Calculated properties

| formula | space group | system | experiment | functional | remark | result |
|---|---|---|---|---|---|---|
| cubic BaZrO3 | Pm-3m | - | volume 14.73 Å³/atom (diffraction) | PET-MAD-S 1.6+D3(BJ) (machine-learned potential) | - | V/N 15 Å³/atom |
| SrSnHgO2Br2 | Cm, no. 8 | - | - | r2SCAN meta-GGA | - | static ε_r 18 |
| NbAgRu | P63/mmc, no. 194 | - | - | HSE06 hybrid DFT | - | V/N 16 Å³/atom |
| HgZn3Se3Te | P3m1, no. 156 | - | - | HSE06 hybrid DFT | doubtful: the gap is so narrow that the bands may be inverted | m_e* 0.08 m_e |
| GeTiN2O | I4mm, no. 107 | - | - | r²SCAN+rVV10 | - | orientationally averaged effective hole mass (harmonic average) 0.634 m_e |
| HfSiC2 | Pmc21 | -2.4% biaxial strain in the (001) plane | - | HSE06 hybrid DFT | - | length of lattice vector a 3.259 Å; b 6.014 Å; unit-cell parameter c 5.047 Å; crystallographic density D_x 7.743 g/cm3; nearest-neighbor distance averaged over all atoms 1.927 Å; shortest C–neighbor distance in the first coordination shell 1.843 Å |
| TaNbVN3 | Cm, no. 8 | - | - | DFT (PBEsol) | - | D(E) averaged from about 0.2 eV below to about 0.2 eV above E_F 0.134 states/eV per atom; G_H 237.6 GPa; aggregate Young's modulus Y (VRH) 580.1 GPa; Voigt-Reuss-Hill Poisson ratio ν_VRH 0.221; longitudinal wave velocity of the polycrystalline aggregate 8.065 km/s; transverse acoustic velocity v_T in polycrystalline form 4.826 km/s |
| CsAg3Se2 | P-3m1 | - | - | PET-MAD-S 1.6 (machine-learned potential) | doubtful: it relaxed to a cell whose proportions differ from the given one's by over 8% | G_H 6.66 GPa; aggregate Young's modulus Y (VRH) 16.87 GPa; elastic modulus C11 27.59 GPa; elastic modulus C12 8.61 GPa; elastic modulus C13 10.71 GPa; elastic modulus C33 10.16 GPa |
| ZrPbTe | P4/nmm, no. 129 | - | - | DFT-LDA | - | D(E) averaged from about 0.2 eV below to about 0.2 eV above E_F 0.306 states/eV per atom |
| Cu2GaBTe4 | I-4, no. 82 | +1% [100] uniaxial strain | - | DFT (PBEsol) | doubtful | static ε_r 14 |
| Cs2AcLaSe4 | P2/m, no. 10 | - | - | SevenNet-l3i5 (machine-learned potential) | - | V/N 38 Å³/atom |
| Al5P4As | I-4m2, no. 119 | -1.2% [100] uniaxial strain | - | r2SCAN meta-GGA | - | unit-cell parameter c 27.71 Å; crystallographic density D_x 2.663 g/cm3; nearest-neighbor distance averaged over all atoms 2.373 Å; shortest As–neighbor distance in the first coordination shell 2.424 Å; largest As–ligand distance in the first coordination shell 2.431 Å; average lateral strain 0.294 % |
| PbB2SnO6 | R-3, no. 148 | +2% [0001] uniaxial strain | - | r2SCAN meta-GGA | - | static ε_r 15 |
| TaRu5Si4 | P4/mmm, no. 123 | -1.5% biaxial strain parallel to (110) | - | r2SCAN meta-GGA | - | lowest ω_opt(Γ) (< 0 if imaginary) 32.28 cm⁻¹ |
| HfZr2GeO8 | Cmm2 | - | - | r2SCAN meta-GGA | - | theoretical energy band gap 3.0 eV |
| Sc3Al2N5 | R-3m, no. 166 | +3% biaxial strain parallel to (0001) | - | HSE06 hybrid DFT | without LO-TO splitting | maximum zone-center phonon frequency (no LO-TO splitting) 735 cm⁻¹ |
| K2CaZrS4 | P2/m, no. 10 | - | - | mBJ | - | orientationally averaged effective hole mass (harmonic average) 0.782 m_e |
| Mo3WN4 | P-6m2, no. 187 | +1.6% [11-20] uniaxial strain | - | r2SCAN meta-GGA | - | unit-cell parameter c 2.845 Å; crystallographic density D_x 10.73 g/cm3; nearest-neighbor distance averaged over all atoms 2.161 Å; shortest W–neighbor distance in the first coordination shell 2.161 Å; largest W–ligand distance in the first coordination shell 2.174 Å; average lateral strain -0.357 % |
| Ca2Au3 | P-3m1 | - | - | r²SCAN+SOC | - | D(E) averaged from about 0.2 eV below to about 0.2 eV above E_F 0.332 states/eV per atom |
| Sr2Mn2OSe2F2 | I4/mmm | - | - | DFT (PBEsol) | - | G_H 36.39 GPa; aggregate Young's modulus Y (VRH) 92.62 GPa; largest on-site spin moment 3.803 μ_B; Voigt-Reuss-Hill Poisson ratio ν_VRH 0.272; longitudinal wave velocity of the polycrystalline aggregate 4.673 km/s |
| Y4P3Sb | Cmmm, no. 65 | - | - | r2SCAN meta-GGA | - | E_form -1.7 eV atom⁻¹ |
| Mg4TeS3 | Cm, no. 8 | - | - | PET-MAD-S 1.6 (machine-learned potential) | - | compression modulus 51 GPa |
| LaPt4Zn | Cmmm, no. 65 | - | - | r2SCAN meta-GGA | - | lowest ω_opt(Γ) (< 0 if imaginary) 61.09 cm⁻¹ |
| tungsten diselenide | P63mc, no. 186 | - | WSe2 (P63/mmc): formation enthalpy -190 kJ/mol, or -0.64 eV per atom (at 298 K) | HSE06+D3(BJ) | doubtful: it includes the strain energy of another functional's geometry | E_form -0.6 eV atom⁻¹ |